DFT results

La2O2(CN2) (P-3m1), temperature: 300 by r²SCAN => wave-like tunneling fraction of the lattice thermal conductivity at 300 K from the Boltzmann transport equation with r2SCAN 4 %, τ_4ph⁻¹/τ_tot⁻¹ for heat-carrying modes (r2SCAN-BTE, T = 300 K) 17 %
YBi2O4Cl (P4/mmm) by r²SCAN => optical permittivity ε_opt 5.07, lowest optical phonon frequency at Γ 57 cm^-1, highest zone-centre vibrational frequency including the LO shift 554 cm^-1
ScSI (Pmmn) by rev-vdW-DF2 => average volume per atom 29.2 Å3/atom
TeCl2 (P21/m) by r2SCAN+D4 => formation enthalpy -0.56 eV per atom
Bi2S2BrCl (P3m1) by r2SCAN+D4, averaged at 300 K => average effective mass of holes 2.41 mₑ
BaRhSn2Sb (I4mm) by r²SCAN => average volume per atom 26.8 Å3/atom
ScTeCl (Pmmn), gap: HSE06, wavelength: 589, thickness: 500 by HSE06 (with r2SCAN's spin-orbit coupling added) => calculated SOC-corrected band gap 1.06 eV, calculated difference between the minimum direct and fundamental band gaps including spin–orbit coupling 0.26 eV
Tl4BS3I (Cc) by r²SCAN => formation enthalpy -0.53 eV per atom
Zr2SbP (P63/mmc) by r²SCAN => total magnetic moment per atom 0.00 μ_B/atom
TaNbSn (I4mm) by r²SCAN => total magnetic moment per atom 0.00 μ_B/atom
RbGaH4 (F-43m) by r²SCAN => formation enthalpy -0.24 eV per atom
Ba4Bi3 (I-43d) by a learned potential, at 300 K with vibrations, on a structure that the potential relaxed and DFT didn't => MLIP atomic volume at 300 K with phonon contributions 42.25 Å3/atom; vs expt.: volume = 41.94 Å³/atom (diffraction)
Ba2Ag2Te3 (R-3m) by r2SCAN+rVV10, averaged at 300 K => average effective mass of holes 0.56 mₑ
WO3 (P63) by r²SCAN => average volume per atom 12.0 Å3/atom; vs expt.: WO3 (P21/c): volume = 13.22 Å³/atom (diffraction)
Ba3(CN2)Cl4 (R-3m) by r2SCAN+rVV10 => formation enthalpy -2.12 eV per atom
Mg(SCN)2 (Pnnm) by r²SCAN => average volume per atom 17.4 Å3/atom